* Ca8LaPd6 [R-3]: r2SCAN E_form -0.59 eV per atom
* Co2PdGa3 [P4/mmm]: r2SCAN occupation n_3d per Co atom 8.0, cobalt 3d band centre (filled states only, Fermi level at zero) -1.85 eV, occupation n_4d per Pd atom 9.3, palladium 4d band centre (filled states only, Fermi level at zero) -3.86 eV, occupation n_4s per Ga atom 1.0, gallium 4s band centre (filled states only, Fermi level at zero) -7.83 eV
* SrRh6Sn3Si [P-6m2]: r2SCAN average QTAIM charge of Sr 1.35 e, average QTAIM charge of Rh -0.56 e, average QTAIM charge of Sn 0.37 e, average QTAIM charge of Si 0.92 e
* Ba2Au3As [Fmmm]: r2SCAN density of states at the Fermi energy including spin-orbit interaction 0.34 per eV per atom
* AgCd2GaS4 [Pmn21]: HSE06 calculated band gap E_g 2.22 eV; vs measured: band gap = 2.15 eV (300 K)
* rubidium cadmium bromide [Pnma]: r2SCAN+rVV10 ΔE(VB1–VB2) 0.00 eV
* Sc4SiTe3 [I4/mmm]: r2SCAN mean Bader atomic volume of scandium 12.3 Å³, mean Bader atomic volume of silicon 33.9 Å³, mean Bader atomic volume of tellurium 37.3 Å³
* Fr2KLaCl6 [Fm-3m]: r2SCAN + SOC VB spin splitting 0.00 meV, linear spin-splitting coefficient for holes 0.00 eV Å, spin-orbit-induced spin splitting in the conduction band 0.00 meV, SOC-induced spin-splitting parameter α (conduction band) 0.00 eV Å
* CsH2ICl8 [P-1]: r2SCAN+rVV10 volume per atom 25.9 Å³/atom
* M'-YTaO4 [P2/c]: r2SCAN + SOC VB spin splitting 0.00 meV, linear spin-splitting coefficient for holes 0.00 eV Å, spin-orbit-induced spin splitting in the conduction band 0.00 meV, SOC-induced spin-splitting parameter α (conduction band) 0.00 eV Å
* CaLa2MnO6 [R-3]: r2SCAN+U band gap pressure coefficient 38.4 meV/GPa, calculated volume deformation potential of the band gap a_V -5.30 eV, calculated a_V (lowest direct gap) -4.85 eV, logarithmic volume derivative of the magnetic moment 0.40, bulk modulus of elasticity 138 GPa
* InPu2F8 [Cm]: r2SCAN+U orbital-resolved DOS at E_F for In 5s (eV⁻¹ per In atom) 0.012, orbital-resolved DOS at E_F for In 5p (eV⁻¹ per In atom) 0.005, orbital-resolved DOS at E_F for Pu 6d (eV⁻¹ per Pu atom) 0.019, orbital-resolved DOS at E_F for Pu 5f (eV⁻¹ per Pu atom) 3.93, orbital-resolved DOS at E_F for F 2p (eV⁻¹ per F atom) 0.049
* Zr9Mo4Ni [P63/mmc]: r2SCAN real relative permittivity (n² − k²) at 633 nm -3.3, ε_2 at 633 nm 27
* Cs3SmTb2Te6 [C2/m]: r2SCAN+rVV10 b-axis hole effective mass 0.38 mₑ, hole effective mass along [100] 0.38 mₑ, hole effective mass perpendicular to the ab plane 2.6 mₑ
* Mn2Fe5Al [I4/mmm]: r2SCAN orbital-resolved DOS at E_F for Mn 3d (eV⁻¹ per Mn atom) 0.34, orbital-resolved DOS at E_F for Fe 3d (eV⁻¹ per Fe atom) 0.38, orbital-resolved DOS at E_F for Al 3p (eV⁻¹ per Al atom) 0.17
* PdAuBi [Cmcm]: r2SCAN ε_2 at 0.5 eV excluding the intraband (Drude) term 54, ε_2 at 0.75 eV excluding the intraband (Drude) term 48, ε_2 at 1 eV excluding the intraband (Drude) term 46, ε_2 at 1.25 eV excluding the intraband (Drude) term 45, ε_2 at 1.5 eV excluding the intraband (Drude) term 38, ε_2 at 2 eV excluding the intraband (Drude) term 30
* Ba2CaGa2O6 [I4/mmm]: r2SCAN shifted to the HSE06 gap static index of refraction (electronic only) 1.95, ion-clamped dielectric constant 3.82, index of refraction n for 589 nm light 2.00, birefringence in the long-wavelength limit 0.055, birefringence value (Δn) at λ = 589 nm 0.067, V-number 27
* TaNbSe3 [P21/m]: r2SCAN E_form -0.94 eV per atom
* HfZrAs2Se2 [Imm2]: r2SCAN absorption cross section per unit volume of a small sphere in water from 400 to 700 nm 9.7 μm²/μm³, absorption cross section per unit volume of a small sphere in water from 700 to 1350 nm 5.8 μm²/μm³
* Mn2AlCr3S8 [R-3m]: HSE06 calculated band gap E_g 2.32 eV
* LaAl [Pbcm]: r2SCAN plasma frequency 1.66 eV, square root of the mean-square Fermi velocity 3.14 ×10⁵ m/s, λ × ρ_0 60.4 ×10⁻¹⁶ Ω m², lowest free-carrier plasma energy 1.45 eV, highest plasma frequency ω_p in any direction 2.00 eV, ρλ along the most favorable axis 46.4 ×10⁻¹⁶ Ω m²
* C3H10NO3P [P21]: r2SCAN+rVV10 shifted to the HSE06 gap refractive index along the b axis at 589 nm 1.57, refractive index at 589 nm at 29° to the c axis 1.57, principal refractive index at 589 nm (44° from a) 1.60
* TiFe4P2 [P42/mnm]: r2SCAN Curie transition temperature 691 K, magnetic transition temperature from mean-field theory (MFT) 1310 K, Curie-Weiss temperature θ_CW 1310 K, magnon bandwidth W 562 meV
* Rh2TaIn [I4/mmm]: r2SCAN reflectivity (450 nm) 56 %, reflectivity (550 nm) 54 %, reflectivity (633 nm) 48 %, reflectivity (650 nm) 48 %